Simulation summary

Task: estimate the r2SCAN result for the (110) surface of alpha-CuAlCl₄.
Answer: E_surf 0.2 J/m²

Q: What does r2SCAN, at 300 K with vibrations give for MgGaAlO₄ (No. 91)?
A: The V(300 K) from r2SCAN with phonon contributions is 9.74 A^3/atom.

Task: estimate the r2SCAN result for Tc₂N (No. 194).
Answer: shear modulus G 181 GPa and modulus of elasticity 466 GPa

Q: What does an estimate of Ce³⁺'s light (PBEsol ΔSCF and a learned potential's force constants, scaled to measurement) give for Gd₃GaO₆ (No. 36)?
A: The predicted energy of the 5d–4f luminescence of Ce³⁺ is 2.76 eV.

Q: What does r2SCAN give for the (10-11) surface of YScO₂ (No. 166)?
A: The E_surf is 1.3 J/m².

Task: estimate the r2SCAN result for PbMg18Hg17S36 (C2).
Answer: average volume per atom 24 A^3/atom

Task: estimate the r2SCAN result for ScRh₂Sb (No. 225).
Answer: net magnetic moment μ 0.0 μB/atom

Task: estimate the r2SCAN+rVV10 result for Zr₃AlN (No. 63).
Answer: shear modulus G 99 GPa and modulus of elasticity 244 GPa

Q: What does r2SCAN give for LaSbO4 (P21/c)?
A: The net magnetic moment μ is 0.0 μB/atom.

Task: estimate the r2SCAN result for layered LiMoO2 (R-3m).
Answer: particle elongation (Gibbs–Wulff construction) 1

Task: estimate the r2SCAN result for Ta2GeC (P63/mmc).
Answer: average volume per atom 14 A^3/atom

Task: estimate the HSE06 result for BaS4O13 (C2/c).
Answer: calculated bandgap 7.0 eV

Q: What does r2SCAN give for the (010) surface of orthorhombic MgGeN₂ (atoms: as cut, against: GaN)?
A: The semi-local DFT ionization potential (IP) is 5.90 eV and the electron affinity (semilocal DFT) is 2.56 eV.

Task: estimate the r2SCAN result for the (110) surface of SrSc₂O₄ (No. 63).
Answer: E_surf 1.1 J/m²

Q: What does r2SCAN give for interstitial Be in Pd2Si (P-62m)?
A: The excess volume of the cell with one added Be atom over the pristine cell is 9.7 Å^3 and the change in total magnetic moment of the cell on adding one Be atom is 0.00 μ_B.

Task: estimate the G0W0 with spin-orbit coupling result for hexagonal perovskite Ba₅Ta₄O₁₅.
Answer: calculated bandgap 5.0 eV
Experimentally, it has a band gap of 4.5 eV (powder, diffuse reflectance).

Task: estimate the r2SCAN result for HfVP (No. 62).
Answer: average volume per atom 15 A^3/atom

Task: estimate the r2SCAN+rVV10 result for the (01-18) surface of BaZr4S8 (R-3m).
Answer: E_surf 0.6 J/m²

Task: estimate the the study of a defect (r2SCAN, against HSE06's band edges) result for Niᵢ in La₂W₂O₉ (No. 2).
Answer: mid-gap defect formation energy in the most favourable chemical-potential limit -0.65 eV and energy to form the interstitial from its elemental reservoir at a mid-gap Fermi level -0.65 eV

Task: estimate the r2SCAN result for MnFeGa (No. 194).
Answer: smallest unscreened plasma frequency for any polarisation direction 4.23 eV, ħω_p (largest principal component) 5.30 eV, ħω_p,a 5.30 eV, ωp (E ∥ b) 5.30 eV, c-axis plasma frequency 4.23 eV and root mean square Fermi velocity 7.65 10⁵ m/s

Task: estimate the PBEsol result for Th₂Cu (No. 140).
Answer: average volume per atom 24 A^3/atom
Measurements on it find a volume of 26.00 Å³/atom (diffraction).

Q: What does r2SCAN give for SrCaHf₂O₆ (No. 44)?
A: The average volume per atom is 13 A^3/atom.

Q: What does PBEsol give for the (100) surface of MgCu₄In (No. 216)?
A: The E_surf is 1.4 J/m².

Q: What does r2SCAN give for Mn₁₃Fe₂ (No. 2)?
A: The calculated bandgap is 0.0 eV.